| Formula | Space group | System | Functional | Remark | Calculated band-gap energy [eV] | expt. |
|---|---|---|---|---|---|---|
| tetragonal Na₂HF (110) | P4/mmm | 7.0 Å thick | HSE06@PBE | - | 4.60 | - |
| monoclinic SnGeO₄ (001) | P2₁/c | 9.8 Å thick | HSE06@PBE | - | 2.29 | - |
| Mo2CuNiAl8 | P4/mmm | - | DFT-PBEsol | - | 0.00 | - |
| wurtzite BeO | P63mc | (10-10) surface, 14.0 Å film | DFT-PBEsol | - | 5.77 | bulk BeO (P63mc): band gap 10.5 eV |
| orthorhombic Ag₃Pb₃AuSb | Pmm2 | - | DFT-PBE | - | 0.00 | - |
| orthorhombic ReCoB (100) | Pnma | 8.3 Å thick | DFT-PBEsol | - | 0.00 | - |
| B1 potassium fluoride | - | - | DFT-PBE | - | 5.98 | band gap 10.8 eV |
| rhombohedral NaMoO₂ (112̄0) | R3̄m | 5.6 Å thick | DFT-PBEsol | doubtful: the gap is so narrow that the bands may be crossed or inverted | 0.07 | - |
| rhombohedral silver bismuth sulfide (AgBiS₂) | R3̄m | - | PW91 | - | 0.45 | AgBiS2 (phase not stated): band gap 0.9 eV (reflectivity) |
| C54 TiGe2 | Fddd | (010) surface, 8.7 Å film | PBE+rVV10L | - | 0.00 | bulk TiGe2 (Fddd): band gap 0 eV (metallic, no gap) |
| monoclinic ZnCd₄Se₅ | Cm | - | HSE06@PBE | - | 1.29 | - |
| tetragonal GaAl₂As₃ (100) | I4̄m2 | 8.0 Å thick | hybrid DFT (HSE06) | - | 1.76 | - |
| monoclinic In₄Se₃S | Pm | 2D sheet, 2-layer slab | HSE06@PBE | - | 1.80 | - |
| monoclinic Sn₂GeN₄ | P2₁/m | - | HSE06+D3(BJ)-ATM | - | 1.89 | - |
| rhombohedral KYS₂ (112̄0) | R3̄m | 4.1 Å thick | hybrid DFT (HSE06) | - | 4.00 | KYS2 (R-3m): optical gap 4.01 eV (at room temperature, from photoluminescence excitation spectra, on an Eu-doped single crystal) |
| orthorhombic In₃Al₂As₅ | Imm2 | - | DFT (r2SCAN) | - | 0.89 | - |